Simulation summary

Within HSE06, Hf at the Gd position in M-type GdO4Ta (substitution level 1/4) (remark: doubtful: it includes the strain energy of another functional's geometry) is found to have a substitution energy of 2.34 eV.
Measurements on WSSe (P3m1) find an optical gap of 1.9 eV (film, 1 layer, 0 K, photoluminescence). Within r²SCAN, Mo substituting for W (next to 6 S) in WSSe (P-6m2) (1 in 8) is found to have a calculated largest gap near EF of 0.776 eV and a calculated energy gap between occupied and unoccupied states of 0.776 eV.
Within HSE06, Sr at the Rb position (site 2 of 2) in monoclinic Rb2S4SnTh (P2/m, #10) (substitution level 1/8) is found to have a calculated energy gap between occupied and unoccupied states of 0.000 eV.
a hexagonal AuC2Nb4Si(11-20) slab (P-6m2, #187) (slab thickness = 4.8 Å) was studied in HSE06 (remark: doubtful: it includes the strain energy of another functional's geometry), where its surface energy σ equals 2.41 J m⁻².
Within PBEsol, the (110) surface of MnRhNiGa (F-43m) (4.2 Å film) is found to have a surface energy σ of 1.85 J m⁻².
Within BEEF-vdW, W at the Nb position in cubic NbO (Pm-3m, #221) (dopant: W, 4.17%) is found to have a density of electronic states g(E) within roughly 0.4 eV on either side of the Fermi level of 0.458 states/eV per atom.
Within LDA, a neutral Nb vacancy (site 3 of 5) in Nb14FePt (P4/mmm) (32-atom cell) is found to have a density of electronic states g(E) within roughly 0.4 eV on either side of the Fermi level of 0.891 states/eV per atom.
Within r2SCAN+SOC, a neutral C-on-N antisite defect in orthorhombic CNNb2 (Cmc2_1, #36) (32-atom cell, chemical potentials of the pure elements) (remark: doubtful: it includes the strain energy of another functional's geometry) is found to have an E_form of 2.27 eV.
Within r2SCAN+rVV10, Ag substituting for Au (4-fold site) in BaAu3Ge (C2/m) (1 in 18) is found to have a density of electronic states g(E) within roughly 0.4 eV on either side of the Fermi level of 0.357 states/eV per atom.
Si at the Ga position in tetragonal AuGaZn4 (P4/mmm, #123) (substitution level 1/4) was studied in r²SCAN, where its lattice parameter along the a axis equals 3.450 Å, its c equals 7.780 Å, its average nearest-neighbor distance at the 10-coordinate dopant site equals 2.708 Å and its volumetric strain based on volume per atom equals -0.173 %.
Within r²SCAN, monoclinic Br4Cl2CsInPb (C2, #5) is found to have a direction-averaged hole mass mh (harmonic mean) of 4.435 mₑ and a formation energy referenced to the P312 phases of CsPbInCl6 and CsPbInBr6 of -1.537 meV per atom.
The (010) surface of InGaAlSb3 (Amm2) (8.7 Å film) was studied in HSE06, where its calculated band-gap energy equals 0.00 eV.
Within PBEsol, orthorhombic AuBr4KRb (Pmmm, #47) is found to have a V/N of 34.9 Å^3/atom.
an orthorhombic Sc2Te3(001) slab (Fddd, #70) (slab thickness = 6.1 Å) was studied in LDA (remark: doubtful: it includes the strain energy of another functional's geometry), where its surface energy σ equals 0.52 J m⁻².
monoclinic BiIn3Se (P2_1/m, #11) was studied in PET-OMAD-S (machine-learned potential), where its V/N equals 29.1 Å^3/atom.
Within rMS-RPBEl, the neutral Mo vacancy (next to 3 S and 3 Se) in trigonal Mo2SSe2Te (P3m1, #156) (24-atom cell, chemical potentials of the pure elements) (remark: doubtful: it includes the strain energy of another functional's geometry) is found to have an E_form of 5.67 eV.
Within PET-OMat-S (machine-learned potential), Ni at the Cu position in trigonal AsCaCu (P31m, #157) (substitution level 1/9) is found to have a substitution energy of 0.14 eV.
Cd substituting for Mn in MnFeSn4 (I422) (1 in 4) was studied in r²SCAN, where its substitution energy equals 1.09 eV.
The neutral Bi vacancy (site 1 of 3) in monoclinic Bi3SbY4 (P2/c, #13) (32-atom simulation cell) was studied in SCAN+rVV10 (remark: doubtful: the average over energy may be far from the value at the Fermi level itself, and can even change the other way), where its density of electronic states g(E) within roughly 0.4 eV on either side of the Fermi level equals 0.235 states/eV per atom.
Within HSE06, BaCa3Se4 (P63/mmc) is found to have a calculated largest gap near EF of 2.765 eV and a calculated energy gap between occupied and unoccupied states of 2.765 eV.
A neutral Na-on-Ag antisite defect in tetragonal AgAsNa2S4 (I-4, #82) (32-atom cell, chemical potentials of the pure elements) was studied in WC (remark: doubtful: it includes the strain energy of another functional's geometry), where its E_form equals -2.05 eV.
Within rev-vdW-DF2, a free-standing 2D crystal of orthorhombic Cl2O4Sr (Ccce, #68) (2-layer) is found to have a CBM effective mass of 0.72 mₑ.
orthorhombic Al2CoO8Te (Cmmm, #65) was studied in PET-OMat-S (machine-learned potential), where its K0 equals 187 GPa.
tetragonal Pd2Sn2Y (P4/nmm, #129) was studied in r²SCAN, where its density of electronic states g(E) within roughly 0.2 eV on either side of the Fermi level equals 0.492 states/eV per atom.